Simulation summary

Compound & Symmetry & System & Method & Remark & Electron effective mass [m_e] & experiment \\
\hline
HfS$_4$Ti & P3m1, no. 156 & - & LDA+SOC & doubtful: the gap is so narrow that the bands may be inverted & 0.99 & - \\
MoSeS & P-6m2 & -0.75% biaxial strain in the (0001) plane & LDA & - & 0.61 & - \\
rock-salt OZn & Fm-3m, no. 225 & - & PBE+D3(BJ) & - & 0.18 & OZn (P63mc): electron mass 0.3 m_e \\
Tl3AsSe2S & Cm & +1.6% uniaxial strain along [001] & r²SCAN & - & 0.39 & - \\
CdI$_2$ & - & 2D sheet & PBEsol & - & 0.45 & - \\
NiAs-type BaO & P6$_3$/mmc, no. 194 & - & PBEsol & - & 0.53 & BaO (phase not stated): electron mass 0.59 m_e (600 K, Hall mobility) \\
Sr3ZrHfTiO9 & Amm2 & +0.75% biaxial strain in the (100) plane & LDA & doubtful: the result may have an error that comes from the set-up or the analysis & 0.63 & - \\
Bi$_5$Sb$_3$Se$_{12}$ & Pm, no. 6 & - & r2SCAN+rVV10 & - & 0.36 & - \\